PET-OMat-S (machine-learned potential) predicts that Ag substituting for Au in LuAu2In (Fm-3m) (1 in 16) has a substitutional energy of 0.64 eV.

PBEsol gives Bi on the Te site (Bi_Te) in α-GeTe (sublattice concentration 1/16) a unit cell dimension a of 4.152 angstrom, a unit-cell edge length c of 10.48 angstrom, a ⟨d⟩ from the doped site to its 6 NNs of 2.962 angstrom and a lattice volume change on a per-atom basis of -0.524 %.

PBEsol+D3(BJ) predicts that Pb on the Al site (Pb_Al) (site 2 of 3) in GaAlP2 (P3m1) (sublattice concentration 1/9) (remark: doubtful) has a total spin moment m_s of the cell of 0.042 Bohr magnetons and a highest spin magnetic moment among all atomic sites of 0.005 Bohr magnetons.

LDA predicts that a neutral interstitial H atom (H_i) in Sb2SSeI2 (Pmn21) (24-atom simulation cell, with respect to the elemental phases) (remark: doubtful: it includes the strain energy of another functional's geometry) has a defect formation enthalpy ΔH_f of 0.83 eV.

PBE gives the (11-20) surface of InAlAsSb (R3m) (6.6 Å thick) a mean nearest-neighbour (NN) spacing of 2.570 angstrom, a film thickness (nucleus to nucleus) of 4.934 angstrom and a minimum nearest-neighbour distance of 2.440 angstrom.

PET-MAD-S 1.6 (machine-learned potential) predicts that the (0001) surface of YGa3 (P63/mmc) (4.5 Å thick) has a surface formation energy of 0.97 J/m^2.

PBEsol gives the (010) surface of Pb5Se2Te3 (C2/m) (9.5 Å thick) an E_vac − E_CBM of 3.79 eV.

PBEsol gives SnSi3Ge4 (Cm) an average volume per atom of 23.1 Å3/atom.

PBE gives the (001) surface of ZrTa2Si6 (C222) (20.1 Å thick) an average DOS within approximately ±0.2 eV of the Fermi level of 0.385 states/eV per atom.

PBE gives the (11-20) surface of Sn3Ge (P3m1) (6.8 Å thick hydrogen-passivated film) an E_vac − E_CBM of 3.81 eV.

LDA gives a neutral missing N atom (v_N) (site 2 of 8) in Ge5SiN8 (Pm) (28-atom simulation cell, with respect to the elemental phases) (remark: doubtful: it includes the strain energy of another functional's geometry) a defect formation enthalpy ΔH_f of 4.36 eV.

PBE predicts that Cu substituting for Ni in CoNiAl2 (P2/m) (25% Cu) has an average DOS within approximately ±0.4 eV of the Fermi level of 0.705 states/eV per atom, a spin polarisation near the Fermi level of -31.35 %, a total spin moment m_s of the cell of 2.704 Bohr magnetons and a highest spin magnetic moment among all atomic sites of 0.654 Bohr magnetons.

LDA gives Si2GeC (P-4m2) an average DOS within approximately ±0.4 eV of the Fermi level of 0.161 states/eV per atom and an alloy formation enthalpy from the P-4m2 parent compounds Ge3C and Si3C of -50.72 meV atom⁻¹.

PBE gives CsKCl2 (P4/mmm) (remark: doubtful: the cell and its end members may not have kept one structure) an alloy formation enthalpy from the Pm-3m parent compounds CsCl and KCl of 30.51 meV atom⁻¹.

PBEsol predicts that the (0001) surface of InGaO3 (R-3) (9.4 Å thick) has a surface formation energy of 1.17 J/m^2.

PBEsol predicts that Pt2GaSb (Pmn21) has a unit cell dimension a of 3.826 angstrom, a cell parameter along the b axis of 5.998 angstrom, a unit-cell edge length c of 6.168 angstrom, a ρ_calc of 13.65 g/cm³, a mean nearest-neighbour (NN) spacing of 2.585 angstrom and a minimum nearest-neighbour distance of 2.533 angstrom.

PBE predicts that the (001) surface of TiTe2 (Fd-3m) (5.4 Å thick) has a workfunction of 4.75 eV. As measured, TiTe2 (1T-CdI2 type, P-3m1) has a work function of 5.5 eV ((001) face, very-low-energy electron diffraction).

PBEsol predicts that the (11-20) surface of MgCdSSe (P3m1) (8.3 Å film) has an E_vac − E_CBM of 3.93 eV.

PBEsol gives a neutral missing As atom (v_As) (site 1 of 2) in Al6PAs2Sb3 (Pm) (48-atom simulation cell) (remark: doubtful) a total spin moment m_s of the cell of 0.250 Bohr magnetons and a highest spin magnetic moment among all atomic sites of 0.019 Bohr magnetons.

PBE predicts that a neutral missing Zr atom (v_Zr) in ZrOs2 (P63/mmc) (36-atom simulation cell) has an average outward relaxation of the first-neighbor shell around the defect of -0.039 angstrom and a largest displacement magnitude among host-lattice atoms of 0.238 angstrom.

LDA predicts that MgCdZn2Se2S2 (Cm) (remark: doubtful) has a max. Γ phonon freq. (computed cell) of 329.9 cm^-1.

PBE predicts that the (110) surface of CoCuAl2 (Cmme) (4.2 Å thick) has a mean nearest-neighbour (NN) spacing of 2.425 angstrom, a film thickness (nucleus to nucleus) of 2.344 angstrom and a minimum nearest-neighbour distance of 2.421 angstrom.

PET-OMAD-S+D3(BJ) (machine-learned potential) predicts that an ultrathin sheet of Al2SeS (P-3m1) (1 ML) has a cleavage energy of 0.43 J/m^2.

revTPSS gives a neutral missing S atom (v_S) in niningerite (MgS) (supercell size: 32 atoms, chemical potential limit: Mg-rich) (remark: doubtful: it includes the strain energy of another functional's geometry) a defect formation enthalpy ΔH_f of 1.31 eV.

PBEsol gives Fe6AsP2 (P-6) a magnetization M of 1.02 μB per atom.

PBE predicts that the (110) surface of LiCrRu2 (Fm-3m) (10.3 Å thick) (remark: doubtful) has an average DOS within approximately ±0.2 eV of the Fermi level of 0.959 states/eV per atom.

PBEsol gives the (11-20) surface of Bi2TeSe (R-3m) (7.0 Å thick) a surface formation energy of 0.38 J/m^2.

r2SCAN gives a neutral Zr interstitial (Zr_i) in ZrSi2 (Cmcm) (supercell size: 30 atoms, chemical potential limit: Si-rich) a defect formation enthalpy ΔH_f of 6.27 eV.

PBE predicts that the (100) surface of PbFCl-type BaFCl (4.3 Å thick) has a theoretical energy band gap of 5.53 eV.

PBE+rVV10L predicts that a neutral Zr vacancy (site 1 of 2) in HfZr2TiO8 (Pm) (24-atom cell) has a total spin moment m_s of the cell of 3.999 Bohr magnetons and a highest spin magnetic moment among all atomic sites of 0.783 Bohr magnetons.

LDA predicts that HfTiSi4 (Pm) has an average DOS within approximately ±0.4 eV of the Fermi level of 0.294 states/eV per atom.

PBE gives the (001) surface of WSBr (F-43m) (10.1 Å film) an IP of 4.57 eV.